{"formula": "FeO2", "sg": "R3", "expt.": "FeO2 (P1): volume 14.21 Å³/atom (diffraction)", "xc": "DFT (r2SCAN)", "V/N [Å³ per atom]": 9.9}
{"formula": "Rb3Sb7", "sg": "R3m", "xc": "r2SCAN+rVV10", "V/N [Å³ per atom]": 40.9}
{"formula": "PbHf(BO3)2", "sg": "R-3", "xc": "DFT (r2SCAN)", "V/N [Å³ per atom]": 12.3}
{"formula": "SiBrF3", "sg": "R3m", "xc": "rev-vdW-DF2", "V/N [Å³ per atom]": 23.0}
{"formula": "RbNbO2", "sg": "P6_3/mmc", "xc": "r2SCAN+rVV10", "V/N [Å³ per atom]": 13.4}
{"formula": "AuBeAl", "sg": "F-43m", "xc": "DFT (r2SCAN)", "V/N [Å³ per atom]": 16.1}
{"formula": "OsSbTe", "sg": "P2_1/c", "case": "spin-paired calculation", "xc": "DFT (PBE)", "V/N [Å³ per atom]": 23.0}
{"formula": "CaMnInO4", "sg": "P21", "xc": "r2SCAN+U+rVV10", "V/N [Å³ per atom]": 11.7}
{"formula": "double perovskite Sr2NiUO6", "xc": "r2SCAN+U", "V/N [Å³ per atom]": 13.6}
{"formula": "LaZnNS", "sg": "Cmc2_1", "xc": "hybrid DFT (HSE06)", "V/N [Å³ per atom]": 17.6}
{"formula": "(C6H2O2Cl2)(Br2)", "sg": "P-1", "xc": "r2SCAN+D4", "V/N [Å³ per atom]": 17.1}
{"formula": "GdCdAlTiO6", "sg": "P2_1", "xc": "r2SCAN+U", "V/N [Å³ per atom]": 10.7}
{"formula": "Cs2TlPBr6", "sg": "Fm-3m", "xc": "DFT (r2SCAN)", "V/N [Å³ per atom]": 36.5}
{"formula": "As2OS2", "sg": "Cm", "xc": "r2SCAN+rVV10", "V/N [Å³ per atom]": 25.1}
{"formula": "Mg2SeBr2", "sg": "P-3m1", "xc": "r2SCAN+rVV10", "V/N [Å³ per atom]": 24.1}
{"formula": "Li5GaSe4", "sg": "I-42m", "xc": "HSEsol", "V/N [Å³ per atom]": 20.5}
{"formula": "PdPtF6", "sg": "R-3", "expt.": "volume 13.11 Å³/atom (diffraction)", "xc": "DFT (r2SCAN)", "V/N [Å³ per atom]": 13.1}
{"formula": "ScNbIn2", "sg": "P4/mmm", "xc": "DFT (r2SCAN)", "V/N [Å³ per atom]": 20.5}
{"formula": "WBS", "sg": "P-3m1", "xc": "r2SCAN+rVV10", "V/N [Å³ per atom]": 13.3}
{"formula": "CuMnO2(OH)2", "sg": "Pm", "xc": "r2SCAN+rVV10", "V/N [Å³ per atom]": 7.9}
{"formula": "LiVO3", "sg": "Ama2", "xc": "r2SCAN+rVV10", "V/N [Å³ per atom]": 12.8}
{"formula": "dicopper sulfide", "sg": "P4_32_12", "expt.": "volume 15.02 Å³/atom (diffraction)", "xc": "DFT (r2SCAN)", "V/N [Å³ per atom]": 14.6}
{"formula": "FeF3", "sg": "Im-3", "expt.": "FeF3 (R-3c): volume 12.98 Å³/atom (diffraction)", "xc": "r2SCAN+U", "V/N [Å³ per atom]": 13.4}
{"formula": "P2NH3F2", "sg": "Cc", "xc": "r2SCAN+D3", "V/N [Å³ per atom]": 13.6}
{"formula": "GdMg4Pt3", "sg": "Immm", "xc": "DFT (r2SCAN)", "V/N [Å³ per atom]": 19.3}
{"formula": "Pr4Co2O9", "sg": "P2", "xc": "r2SCAN+U", "V/N [Å³ per atom]": 12.6}
{"formula": "Ba2Ga3GeH3", "sg": "P3m1", "xc": "DFT (r2SCAN)", "V/N [Å³ per atom]": 19.3}
{"formula": "LaCo3Si2", "sg": "Imma", "xc": "DFT (r2SCAN)", "V/N [Å³ per atom]": 14.1}
{"formula": "MnFePd2", "sg": "I4/mmm", "xc": "DFT (r2SCAN)", "V/N [Å³ per atom]": 14.4}
{"formula": "potarite (PdHg)", "sg": "P4/mmm", "expt.": "volume 16.91 Å³/atom (diffraction)", "xc": "DFT (r2SCAN)", "V/N [Å³ per atom]": 17.5}
{"formula": "Mn4Nb2O13", "sg": "C2/m", "xc": "DFT (r2SCAN)", "V/N [Å³ per atom]": 11.9}
{"formula": "Ba2FeUO6", "sg": "Fm-3m", "expt.": "volume 14.61 Å³/atom (diffraction)", "xc": "DFT (PBE)", "V/N [Å³ per atom]": 15.0}